Simulation summary

Compound & Symmetry & Case & Theory & Remark & Result & experimental value \\
\hline
tetragonal ClOP & P4/nmm & - & RS-DDH & - & calculated band gap 1.81 eV & - \\
cubic AlF6Sc & Fm-3m & - & HSE06 & doubtful: it includes the strain energy of another functional's geometry & formation energy -3.98 eV/atom & - \\
hexagonal AsGa & P63/mmc & - & PET-OMAD-S (machine-learned potential) & without LO-TO splitting & highest zone-center phonon frequency 175 cm-1 & AsGa (F-43m): highest zone-centre phonon 269 cm⁻¹ (far-infrared ellipsometry) \\
orthorhombic AgSnSr & Imm2 & - & LDA (VWN) & - & density of states within about 0.2 eV of the Fermi level 0.392 states/eV per atom & - \\
ScTiCu4SiAl & P4/mmm & - & rMS-RPBEl & - & density of states within about 0.2 eV of the Fermi level 0.335 states/eV per atom & - \\
In4N2PSb & P3m1 & - & GAM & - & lowest optical phonon at the zone centre (negative if imaginary) 29.77 cm⁻¹ & - \\
BePb3S4 & C2/m & - & PET-OMat-S (machine-learned potential) & without LO-TO splitting & highest zone-center phonon frequency 944 cm-1 & - \\
hexagonal CeCuGe & P63/mmc & - & AM05 & - & volume 19.6 Å³/atom & volume 21.28 Å³/atom (diffraction) \\
cubic F4Si & I-43m & at 8 GPa & rVV10 & - & volume 11.6 Å³/atom & F4Si (I-43m) at ambient pressure: volume 15.83 Å³/atom (diffraction) \\
rhombohedral BeS2Se3Zn4 & R3m & - & r2SCAN & without LO-TO splitting & highest zone-center phonon frequency 546 cm-1 & - \\
orthorhombic KLiO & Cmce & - & r2SCAN & - & lowest optical phonon at the zone centre (negative if imaginary) 23.93 cm⁻¹ & - \\
trigonal OS2Sr3 & P-3m1 & - & LDA & - & bulk modulus 68 GPa & - \\
monoclinic AlAs3Ga2InSb & Cm & - & MACE-MPA-0 (machine-learned potential) & - & formation energy -0.28 eV/atom & - \\
tetragonal La2MnNZn & P4/mmm & - & HSE06 & - & bulk modulus 76 GPa & - \\
orthorhombic CdCu2S4Si & Pmn21 & at 10 GPa & r2SCAN & - & lowest optical phonon at the zone centre (negative if imaginary) 37.64 cm⁻¹; mean electronic relative permittivity 6.875; long-wavelength refractive index (mean over directions) 2.622 & - \\
MgZn2O3 & P3m1 & +1% biaxial strain in the (0001) plane & LDA & - & volume 11.4 Å³/atom & - \\
orthorhombic GeO4Ti & Cmmm & - & r2SCAN & - & formation energy -2.60 eV/atom & - \\
HfIr3 & Pm-3m & - & revTPSS & - & volume 15.1 Å³/atom & volume 15.23 Å³/atom (diffraction) \\
Sn2Si3C3 & Pm & - & HSE06 & - & volume 15.0 Å³/atom & - \\
TiHfNbIr & F-43m & - & SevenNet-0 (machine-learned potential) & - & lowest optical phonon at the zone centre (negative if imaginary) 87.70 cm⁻¹ & - \\
tetragonal Ag2CdI4 & I-42m & - & HSE06 & - & calculated band gap 2.94 eV & - \\
orthorhombic PtSbSe & Pmn21 & - & PBEsol & - & density of states within about 0.2 eV of the Fermi level 0.496 states/eV per atom; shear modulus (Hill average) 32.42 GPa; Young's modulus (Hill average) 88.79 GPa; Drude plasma energy (mean over directions) 4.377 eV; resistivity times mean free path, ρλ (mean over directions) 15.34 10⁻¹⁶ Ω m²; Poisson's ratio (Hill average) 0.369 & - \\
tetragonal LaP2Sc & P4/mmm & - & PBEsol & doubtful & phonon-limited resistivity at 300 K 94.5 μΩ cm & - \\
Sr3Al2As3P & C2 & -1.2% uniaxial strain along [100] & PET-OMat-S (machine-learned potential) & - & lowest optical phonon at the zone centre (negative if imaginary) 55.53 cm⁻¹ & - \\